Computed values

| Formula | Symmetry | System | Theory | Remark | Result | observed |
|---|---|---|---|---|---|---|
| CuAl | #221 | - | PET-OMat-S (machine-learned potential) | - | volume per atom 13.2 Å^3/atom | CuAl (C2/m): volume 14.03 Å³/atom (diffraction) |
| TaW3SSe7 | P3m1 | - | LDA | doubtful: it includes the strain energy of another functional's geometry | E_form -0.70 eV atom⁻¹ | - |
| Ti3Co2NiSi3 | #156 | - | PBEsol | - | E_form -0.54 eV atom⁻¹ | - |
| Pt2Cu4Al | C2/m | - | LDA | - | D(E) averaged from about 0.2 eV below to about 0.2 eV above E_F 0.340 states/eV per atom | - |
| ordered Cd0.6Zn0.4S0.2Te0.8 | #8 | - | PBEsol+D3(BJ) | doubtful: it includes the strain energy of another functional's geometry | E_form -0.34 eV atom⁻¹ | - |
| CdSc2O4 | #227 | 4 GPa | evGW@r²SCAN | - | theoretical energy gap 5.18 eV | - |
| CoIrSi4 | #123 | - | PET-OMat-S (machine-learned potential) | - | bulk modulus 168 GPa | - |
| NaCuSe | Cmme | +2% biaxial strain in the (001) plane, other dimensions held | AM05 | - | theoretical minimum direct band gap 2.019 eV | - |
| CuAl2 | #139 | - | HSE06 | - | theoretical energy gap 0.00 eV | CuAl2 (CuAl2 type, I4/mcm): band gap 0 eV (a metal, no gap) |
| KAg3ZrSe2S2 | #35 | biaxially strained by +3% in the (001) plane, cell otherwise fixed | HSE06 | - | theoretical minimum direct band gap 2.935 eV; hole effective mass m_h* harmonically averaged over directions 0.860 m_e; strain energy E_s 9.905 meV/atom; mean biaxial stress (tension positive) 1.753 GPa | - |
| Ti2Nb2Cr6CoNi | P2/m | - | HSE06 | - | theoretical energy gap 0.00 eV | - |
| CaPb2SnTe3S | Pm | - | PET-MAD-S 1.6 (machine-learned potential) | - | E_form -0.83 eV atom⁻¹ | - |
| LiTiRhPb | #216 | - | PBEsol+DMFT | - | maximum dynamically screened moment of a d shell in the paramagnetic state 0.035 μ_B; largest unscreened (instantaneous) d-shell local moment 1.639 μ_B | - |
| Au4Ni | #139 | - | EAM (force field) | - | volume per atom 15.8 Å^3/atom | - |
| LaPdPtGe2 | I-4m2 | - | HSE06 | - | D(E) averaged from about 0.2 eV below to about 0.2 eV above E_F 0.431 states/eV per atom; Hill shear modulus 46.80 GPa; VRH Young's modulus 124.3 GPa; second-order elastic constant C11 192.0 GPa; second-order elastic constant C12 64.11 GPa; second-order elastic constant C13 95.04 GPa | - |
| Ni2BiSbAs2 | #4 | - | PET-OMat-S (machine-learned potential) | without LO-TO splitting | highest-frequency Γ mode without LO–TO splitting 235 cm⁻¹ | - |